DFT results

Task: estimate the HSE12 result for rocksalt calcium oxide.
Answer: V/N 13.7 Å3/atom
In experiments on it, the volume is 13.97 Å³/atom (293 K, diffraction).

Q: What does hybrid DFT (HSE06) give for Fe₂Pt (P3̄m1) (at p = 20 GPa)?
A: The V/N is 12.7 Å3/atom.

Q: What does DFT (r2SCAN) give for Hf₆Zn₇ (R3̄m)?
A: The V/N is 17.2 Å3/atom.

Q: What does DFT-PBEsol give for pyrochlore yttrium zirconate (+3.6% [001] uniaxial strain)?
A: The V/N is 13.1 Å3/atom.

Task: estimate the DFT (r2SCAN) result for Sn₃ZrO (Pm3̄m).
Answer: V/N 20.4 Å3/atom

Q: What does DFT (r2SCAN) give for cubic perovskite BaNbO₃ (Pm3̄m) (at p = 6 GPa)?
A: The V/N is 13.4 Å3/atom.
Measurements on BaNbO3 (Pm-3m) at ambient pressure find a volume of 13.18 Å³/atom (diffraction).

Q: What does DFT-PBEsol give for BaPtN (P42/mmc)?
A: The V/N is 20.3 Å3/atom.

Q: What does DFT-PBEsol give for WNi₈ (I4/mmm) (-1.2% [100] uniaxial strain)?
A: The V/N is 10.8 Å3/atom.

Task: estimate the optB88-vdW result for C4Cl3CoO4Ge (R3) (at 2 GPa) (remark: doubtful: the cell isn't fully relaxed).
Answer: V/N 16.9 Å3/atom

Q: What does hybrid DFT (HSE06) give for La₄Tl₂O (I4/mmm)?
A: The V/N is 30.1 Å3/atom.

Task: estimate the DFT-PBEsol result for Re₃Al₅ (Cmmm).
Answer: V/N 14.3 Å3/atom

Task: estimate the TM result for TaNbN2 (Pmma).
Answer: V/N 10.6 Å3/atom

Q: What does PET-MAD-S 1.6+D3(BJ) (machine-learned potential) give for AgLi2IrH6 (P-3m1)?
A: The V/N is 10.0 Å3/atom.

Q: What does SCAN+rVV10 give for AgLaPt₂Al₂ (P3̄m1)?
A: The V/N is 18.8 Å3/atom.

Q: What does PET-OMat-S (machine-learned potential) give for TiNbZn4 (F-43m)?
A: The V/N is 15.1 Å3/atom.

Q: What does hybrid DFT (HSE06) give for Ti₃TaTl₂C₂ (P3m1) (at p = 3 GPa)?
A: The V/N is 14.9 Å3/atom.

Q: What does DFT (r2SCAN) give for KHgS (C2/m)?
A: The V/N is 28.3 Å3/atom.

Q: What does PET-OMat-S (machine-learned potential) give for Fe₂CoMn₃ (P2/m)?
A: The V/N is 10.9 Å3/atom.

Task: estimate the PET-OMAD-S (machine-learned potential) result for Li₂V₂Se₃S (P3m1).
Answer: V/N 15.7 Å3/atom

Task: estimate the DFT (r2SCAN) result for La₃Fe₂Ge₂ (Immm).
Answer: V/N 23.3 Å3/atom

Q: What does DFT (LDA) give for GaN (P63/mmc)?
A: The V/N is 15.3 Å3/atom.
When GaN (P63mc) is measured, the volume is 11.52 Å³/atom (diffraction).

Task: estimate the HSE03 result for γ′-Ni3Al (Pm-3m).
Answer: V/N 11.1 Å3/atom

Q: What does r2SCAN+rVV10 give for gallium dibromide (Cm)?
A: The V/N is 32.4 Å3/atom.

Task: estimate the DFT (LDA) result for GeBiSe (C2/m).
Answer: V/N 28.2 Å3/atom